Simulation summary

crystal; symmetry; case; method; remark; result; experiment
tetragonal BaRhCoP2; I-4m2, #119; -; DFT-r2SCAN; -; E_f -0.95 eV atom⁻¹; -
SrCu3Ga; I4mm; -; DFT-PBEsol; without LO-TO splitting; highest optical phonon frequency at Γ 212 1/cm; -
orthorhombic cesium lead bromide; Pnma, #62; +2.4% strain applied along the [100] axis; DFT-PBEsol; -; "E_strained − E_unstrained 0.683 meV per atom; axial stress under uniaxial loading (tensile positive) 0.233 GPa"; -
tetragonal Ag2InGa; P4/mmm, #123; -; SG4; without LO-TO splitting; highest optical phonon frequency at Γ 150 1/cm; -
ZnBiBr; Cmcm; -; HSE06+D3(BJ); -; calculated bandgap 0.48 eV; -
monoclinic Pd3TeS3Se2; Cm, #8; -; rVV10; -; average volume per atom 20.3 Å3/atom; -
hexagonal InAl3Se4; P6_3mc, #186; at 3 GPa; r2SCAN+D3(BJ); -; lowest ω_opt(Γ) (< 0 if imaginary) 18.28 1/cm; -
orthorhombic silica; C222_1, #20; at 2 GPa; BKS (force field); -; average volume per atom 13.7 Å3/atom; SiO2 (C2221) at ambient pressure: volume 15.08 Å³/atom (diffraction)